* NbW<sub>2</sub>CN<sub>2</sub> [P3m1, no. 156], neutral W vacancy (VW) (next to 3 C and 3 N), 24-site supercell: PBE average outward displacement of the defect's nearest neighbors 0.062 Å, maximum displacement of a host atom from its unrelaxed position 0.091 Å
* ordered AlTe<sub>0.5</sub>Se<sub>0.5</sub> [R3m, no. 160], sheet, N = 4 layers: HSE06 calculated band gap 1.67 eV
* ordered Sn<sub>0.25</sub>Ge<sub>0.75</sub> [R3m, no. 160], (11-20) surface plane, H-passivated thin film, t = 6.4 Å: r2SCAN+D3(BJ)-ATM calculated band gap 1.17 eV
* Sn2CGe [R3m], (11-20) surface, 5.9 Å film: LDA surface energy σ 0.54 J m-2
* Mo<sub>5</sub>As<sub>4</sub> [I4/m, no. 87]: LDA density of states N(E) averaged over approximately E<sub>F</sub> ± 0.4 eV 0.494 states/eV per atom
* bunsenite (NiO): PBE (remark: not the ground state) spin polarisation in the vicinity of the Fermi level -12.36 %, largest atomic spin magnetic moment 1.450 μ_B; vs experiment: ordered moment = 1.8 μB (rock salt, for Ni, approximate)
* Al<sub>3</sub>P<sub>2</sub>As [P3m1, no. 156], (11-20) surface plane, t<sub>film</sub> = 3.9 Å: HSE06 ionisation energy 6.38 eV
* face-centered cubic Ir, Pd at a substitutional site (PdIr), on 1 of 27 sublattice sites: r2SCAN+rVV10 (remark: doubtful: it includes the strain energy of another functional's geometry) ΔE<sub>sub</sub> 0.54 eV
* InGa2AsSb2 [P3m1], neutral As interstitial, 24-atom cell: LDA density of states N(E) averaged over approximately E<sub>F</sub> ± 0.4 eV 0.180 states/eV per atom
* In2NAs [P3m1]: PBE+D3 density of states N(E) averaged over approximately E<sub>F</sub> ± 0.2 eV 0.194 states/eV per atom
* wurtzite GaN [P6<sub>3</sub>mc, no. 186], (10-10) surface plane, t<sub>film</sub> = 11.2 Å: PW91 electron affinity χ 4.31 eV; vs experiment: electron affinity = 4.06 eV ((10-10) face, scanning tunnelling spectroscopy in vacuum)
* Ti<sub>4</sub>CN [I-4m2, no. 119], O-on-N substitution (ON), on 1 of 5 sublattice sites: AM05 density of states N(E) averaged over approximately E<sub>F</sub> ± 0.4 eV 0.551 states/eV per atom
* LiZn<sub>3</sub>SbO<sub>6</sub> [R-3c, no. 167], Cd-on-Li substitution (CdLi), on 1 of 4 sublattice sites: PBEsol lattice parameter a 9.159 Å, unit-cell edge length c 10.92 Å, average distance from the dopant site to its 6 nearest neighbors 2.324 Å, change in average atomic volume 3.237 %
* C15 YIr<sub>2</sub>, Cu-on-Ir substitution (CuIr), on 1 of 16 sublattice sites: PBE density of states N(E) averaged over approximately E<sub>F</sub> ± 0.4 eV 0.679 states/eV per atom
* rhombohedral ZnIn2S4 [R3m]: r2SCAN+D3(BJ) lattice parameter a 3.874 Å, unit-cell edge length c 36.63 Å; vs experiment: a = 3.85, c = 37.06 Å (triply primitive hexagonal cell)
* zinc blende CdTe [F-43m, no. 216]: PET-OMat-S (machine-learned potential) polycrystalline P-wave velocity 3.061 km s⁻¹, isotropic aggregate V<sub>S</sub> 1.528 km s⁻¹, Debye temperature from elastic constants 154.1 K; vs experiment: longitudinal speed of sound = 3.4 km/s (zincblende, 300 K), transverse speed of sound = 1.7 km/s (zincblende, 300 K), Debye temperature = 160 K (calorimetric, limit T to 0 K)
* Cd<sub>3</sub>S<sub>2</sub>Se [I-4m2, no. 119]: PBE lattice parameter a 4.254 Å, unit-cell edge length c 18.04 Å, density 4.886 g/cc, average nearest-neighbor distance 2.591 Å, mean interatomic distance between selenium and its 4 nearest neighbouring atoms 2.664 Å
* PbHfS<sub>3</sub> [Pnma, no. 62], (010) surface plane, t<sub>film</sub> = 3.8 Å: SevenNet-l3i5 (machine-learned potential) surface energy σ 0.25 J m-2
* WMo [Pmm2]: r2SCAN cell volume per atom 15.8 A^3/atom
* Hg<sub>3</sub>STe<sub>2</sub> [P3m1, no. 156]: r2SCAN lattice parameter a 4.505 Å, unit-cell edge length c 11.04 Å, density 7.606 g/cc, average nearest-neighbor distance 2.707 Å, mean interatomic distance between mercury and its 4 nearest neighbouring atoms 2.764 Å
* InAl<sub>2</sub>N<sub>3</sub> [Cm, no. 8], C-on-N substitution (CN) (site 2 of 6), on 1 of 18 sublattice sites: r2SCAN+D3(BJ) net μ<sub>spin</sub> per cell 1 μ_B, largest atomic spin magnetic moment 0.342 μ_B
* TiCuAl [P3m1, no. 156]: PBE calculated band gap 0.00 eV
* ordered AlSe<sub>0.5</sub>S<sub>0.5</sub> [Pmn2<sub>1</sub>, no. 31], (100) surface plane, t<sub>film</sub> = 9.4 Å: PBE ionisation energy 5.18 eV
* Sb<sub>2</sub>Se<sub>3</sub>, neutral Se on the Sb site (SeSb) in a sheet, supercell of 35 atoms, under selenium-rich conditions: revPBE+D3(BJ) (remark: doubtful: it includes the strain energy of another functional's geometry) E<sub>f</sub> 1.49 eV